hybrid DFT (HSE06) gives Er2CdS4 in Fd-3m (on the r2SCAN structure) (remark: 4f levels left out) a calculated minimum direct band gap of 2.10 eV. When it is measured, the optical gap is 1.8 eV (spinel, approximate, optical absorption).
revPBE+D3 predicts that rock-salt YN in Fm-3m has a calculated minimum direct band gap of 0.57 eV. Measurements on it find a smallest direct gap of 1.45 eV (powder, optical absorption edge).
HSE06+D3 predicts that monoclinic LiN3 (lithium azide) in C2/m, no. 12 has a calculated minimum direct band gap of 5.56 eV.
hybrid DFT (HSE06) gives chalcopyrite CGSe a calculated minimum direct band gap of 1.36 eV. In experiments on CuGaSe2 (I-42d), the band gap is 1.7 eV (chalcopyrite, 298 K).
hybrid DFT (HSE06) predicts that tetragonal AgAlTe2 (silver aluminum ditelluride) in I-42d, no. 122 has a calculated minimum direct band gap of 2.08 eV. Measurements on it find a band gap of 2.35 eV.
BEEF-vdW predicts that α-InCl in P213 has a calculated minimum direct band gap of 2.43 eV.
r2SCANh predicts that Sn2P2Se6 in P21/c (on the r2SCAN+rVV10 structure) has a calculated minimum direct band gap of 1.98 eV. Measurements on it find a band gap of 1.73 eV (single crystal).
r2SCAN0 gives monoclinic Pb7O7BBr3 in C2/c, no. 15 (single point on the r2SCAN geometry) a calculated minimum direct band gap of 3.83 eV.